Calculated properties

crystal, symmetry, method, cell volume per atom [A^3/atom], measured
monoclinic Ba3B6O11F2, P21, r²SCAN+rVV10, 12, "volume 12.03 Å³/atom (293 K, diffraction)"
K2Se2O7, C2/c, DFT (r2SCAN), 16, -
rhombohedral Zn2FeAlTi2P6O24, R3, r²SCAN+U, 12, -
tetragonal TaGa3Hg8Cu4S16, I-4, DFT (r2SCAN), 22, -
Sr4As2O, I4/mmm, r²SCAN+rVV10, 27, -
orthorhombic TlNa3Rb, Cmmm, r²SCAN+rVV10, 42, -
orthorhombic Ni2Ti3, Pmmm, DFT (r2SCAN), 14, -
triclinic PdBi3Ge6O18, P1, DFT (r2SCAN), 15, -
NiGa15Bi8P8, C2, r²SCAN+rVV10, 25, -
CoMoTeO6, P21212, r²SCAN+U+rVV10, 13, "volume 13.04 Å³/atom (298 K, diffraction)"
A15 Nb3Ga, Pm-3n, DFT (r2SCAN), 17, volume 17.21 Å³/atom (diffraction)
Ag4Zn3Al2, P-1, r²SCAN+rVV10, 15, -